HSE06 predicts that h-magnesium oxide has a calculated E_g^dir of 4.869 eV. In experiments on MgO (Fm-3m), the band gap is 7.7 eV (approximate). PBEsol gives aluminum nitride(11-20) (9.3 Å thin film) a calculated E_g^dir of 2.993 eV. In experiments on bulk AlN (wurtzite, P63mc), the band gap is 6.2 eV (298 K). HSE06+D4 gives the (100) surface of Mg3Zn2O5 (C2/m) (17.3 Å film) a calculated E_g^dir of 0.839 eV. LDA gives a sheet of skippenite (Bi2Se2Te) (R-3m) (3 layers) a calculated E_g^dir of 0.542 eV. In experiments on bulk Bi2Se2Te (alloy, R-3m), the band gap is 0.25 eV (ARPES at 10-80 K).